Simulation summary

r2SCAN+rVV10 predicts that a neutral vacancy on the Bi sublattice (7-fold site) in graţianite (MnBi<sub>2</sub>S<sub>4</sub>) (28-atom cell) (remark: not the ground state) has a net μ<sub>spin</sub> per cell of 17 Bohr magnetons and a largest local magnetic moment (spin contribution) of 4.424 Bohr magnetons.
DFT-PBEsol predicts that a (010) slab of lanthanum ruthenium iron silicide (La<sub>2</sub>RuFeSi<sub>4</sub>) [Amm2] (6.3 Å film) has an E<sub>surf</sub> of 1.84 J/m2.
DFT (r2SCAN) gives AgCuAlInTe<sub>4</sub> [I-4] an E<sub>form</sub> of -0.39 eV/atom.
HSE03 predicts that a (001) slab of niobium vanadium carbide (Nb<sub>2</sub>V<sub>2</sub>C<sub>3</sub>) [C2/m] (14.9 Å film) has a DOS near E<sub>F</sub> (about ±0.2 eV) of 0.397 states/eV per atom.
PET-OMat-S (machine-learned potential) gives a (110) slab of barium copper silicide (Ba<sub>3</sub>Cu<sub>2</sub>Si<sub>4</sub>) [C2/m] (7.7 Å film) an E<sub>surf</sub> of 0.63 J/m2.
SCAN+rVV10 predicts that the (001) surface of NaHF2 [Pnnm] (10.3 Å film) has a VBM depth below vacuum of 8.60 eV.
MS0 predicts that lanthanum cobalt oxyphosphide [P4/nmm] has a DOS near E<sub>F</sub> (about ±0.2 eV) of 0.245 states/eV per atom, a spin polarization around the Fermi energy of 21.72 % and a largest local magnetic moment (spin contribution) of 0.590 Bohr magnetons. Experimentally, it has an ordered moment of 0.295 μB (powder, for Co, dc magnetisation in the ferromagnetic phase).
DFT-PBEsol predicts that a (10-10)-oriented slab of VIrGa intermetallic (about 12 Å thick (on the ordered crystal's own axes), with Al for the outermost Ga) has a mean nearest-neighbour distance of 2.524 Å, a geometric thickness (center to center of the outermost atoms) of 10.49 Å and a minimum distance d<sub>min</sub> from a substitution site to any atom in the rest of the slab of 2.553 Å.